Calculated properties

At the r²SCAN+rVV10 level, trigonal AlB5N4As2 in P3m1 (on the lattice of AlB5N4P2) shows a N(E) within ~0.4 eV of EF of 0.254 states/eV per atom.
According to DFT (r2SCAN), orthorhombic Cd2NiH4 in Cmmm (on the lattice of Mg2NiH4) has a N(E) within ~0.4 eV of EF of 0.098 states/eV per atom.
According to DFT (PBEsol), hexagonal TiNbAlC in P-6m2 has a N(E) within ~0.4 eV of EF of 0.345 states/eV per atom and an energy relative to the P-3m1 ordering with 0% unlike pairs of -20.36 meV atom⁻¹.
At the DFT (PBE) level, rhombohedral MnFe2PdNi12 in R-3m shows a N(E) within ~0.4 eV of EF of 1.030 states/eV per atom, a spin polarisation near the Fermi level of -42.19 % and a largest on-site spin moment of 2.998 μ_B.
At the DFT-LDA level, monoclinic Cu2TaCo3 in Cm shows a N(E) within ~0.4 eV of EF of 1.057 states/eV per atom, a spin polarisation near the Fermi level of -25.42 % and a largest on-site spin moment of 0.997 μ_B.
According to PBE+D3(BJ), trigonal BiAlPAs in P3m1 has a N(E) within ~0.4 eV of EF of 0.285 states/eV per atom.
At the DFT (PBEsol) level, rhombohedral Ti3NbCo8 in R3m (-3% biaxial strain in the (11-20) plane) shows a N(E) within ~0.4 eV of EF of 1.373 states/eV per atom, an elastic strain energy of 34.93 meV atom⁻¹ and a half-trace of the in-plane stress tensor (compression negative) of -15.71 GPa.
According to DFT (r2SCAN), monoclinic Pd2TeSe3 in P21 has a N(E) within ~0.4 eV of EF of 0.550 states/eV per atom.
According to rVV10, hexagonal VW2MoS8 in P-6m2 (on the lattice of NbW2MoS8) has a N(E) within ~0.4 eV of EF of 0.151 states/eV per atom, a spin polarisation near the Fermi level of -26.97 % and a largest on-site spin moment of 0.766 μ_B.
At the DFT (PBE) level, trigonal GaNbC2 in P3m1 shows a N(E) within ~0.4 eV of EF of 0.305 states/eV per atom.
According to PBE+D3(BJ), orthorhombic Ba2LaCu3O7 (remark: doubtful) has a N(E) within ~0.4 eV of EF of 0.352 states/eV per atom.
According to r²SCAN+rVV10, SbB2As3 in P-6m2 (+2% biaxial strain in the (0001) plane) has a N(E) within ~0.4 eV of EF of 0.126 states/eV per atom.
At the TPSS level, trigonal TaMoCN in P3m1 shows a N(E) within ~0.4 eV of EF of 0.310 states/eV per atom.
At the rSCAN level, monoclinic Ni2Cu3Al in Pm shows a N(E) within ~0.4 eV of EF of 0.662 states/eV per atom, a spin polarisation near the Fermi level of -41.14 % and a largest on-site spin moment of 0.569 μ_B.
According to DFT (PBE), hexagonal WMo2ReSe8 in P-6m2 has a N(E) within ~0.4 eV of EF of 0.258 states/eV per atom.
According to DFT (PBEsol), tetragonal Be12Mn in I4/mmm has a N(E) within ~0.4 eV of EF of 0.196 states/eV per atom, a spin polarisation near the Fermi level of -19.68 % and a largest on-site spin moment of 1.777 μ_B.
At the DFT (r2SCAN) level, orthorhombic HfTaSi4 in Pmma (on the lattice of TiTaSi4) shows a N(E) within ~0.4 eV of EF of 0.322 states/eV per atom.
According to revTPSS, ZrNb7N8 in Cmmm has a N(E) within ~0.4 eV of EF of 0.442 states/eV per atom.
According to DFT (PBEsol), tetragonal Mn2PtNi9 in P4/mmm has a N(E) within ~0.4 eV of EF of 1.229 states/eV per atom, a spin polarisation near the Fermi level of -18.17 % and a largest on-site spin moment of 3.159 μ_B.
According to DFT (PBE), WMo3N2 in C2/m has a N(E) within ~0.4 eV of EF of 0.576 states/eV per atom.
According to DFT (PBE), CoPd in R-3m has a N(E) within ~0.4 eV of EF of 1.230 states/eV per atom, a spin polarisation near the Fermi level of -73.44 % and a largest on-site spin moment of 1.909 μ_B. In experiments on Co0.5Pd0.5 (alloy, Fm-3m), the ordered moment is 1.97 μB (for Co, magnetic diffuse neutron scattering).
At the DFT-LDA level, hexagonal Sc5PtSb3 in P63/mcm (on the lattice of Sc5NiSb3) shows a N(E) within ~0.4 eV of EF of 0.927 states/eV per atom.
At the DFT (r2SCAN) level, rhombohedral MoAl5 in R-3c shows a N(E) within ~0.4 eV of EF of 0.236 states/eV per atom.
According to rev-vdW-DF2, Ti2VWSi8 in C222 has a N(E) within ~0.4 eV of EF of 0.367 states/eV per atom.
At the DFT-LDA level, simple cubic Sn (started as R-3m) shows a N(E) within ~0.4 eV of EF of 0.537 states/eV per atom.
At the BLYP level, NbW3Si8 in Immm (remark: doubtful: the average over energy may be far from the value at the Fermi level itself, and can even change the other way) shows a N(E) within ~0.4 eV of EF of 0.235 states/eV per atom.
At the DFT (r2SCAN) level, W3ReSe2Te6 in Pm shows a N(E) within ~0.4 eV of EF of 0.299 states/eV per atom.
According to DFT (PBEsol), In10GaSn in C2 has a N(E) within ~0.4 eV of EF of 0.469 states/eV per atom.
According to PBE+D3(BJ), monoclinic Nb2WMoS8 in Cm (-3% uniaxial strain along [001]) (remark: doubtful) has a N(E) within ~0.4 eV of EF of 0.445 states/eV per atom.
According to vdW-DF-cx, trigonal VSSe in P3m1 (+2% biaxial strain in the (0001) plane) has a N(E) within ~0.4 eV of EF of 0.506 states/eV per atom, a spin polarisation near the Fermi level of -19.17 % and a largest on-site spin moment of 0.876 μ_B.
At the DFT (PBE) level, monoclinic Co8Si3Ge in Pm (+1.5% biaxial strain in the (001) plane, other dimensions held) shows a N(E) within ~0.4 eV of EF of 0.985 states/eV per atom, a spin polarisation near the Fermi level of -20.33 %, a largest on-site spin moment of 0.693 μ_B, an elastic strain energy of 6.764 meV atom⁻¹ and a half-trace of the in-plane stress tensor (compression negative) of 6.206 GPa.
At the LDA (VWN) level, orthorhombic Co3NiSi8 in Pmmm shows a N(E) within ~0.4 eV of EF of 0.280 states/eV per atom.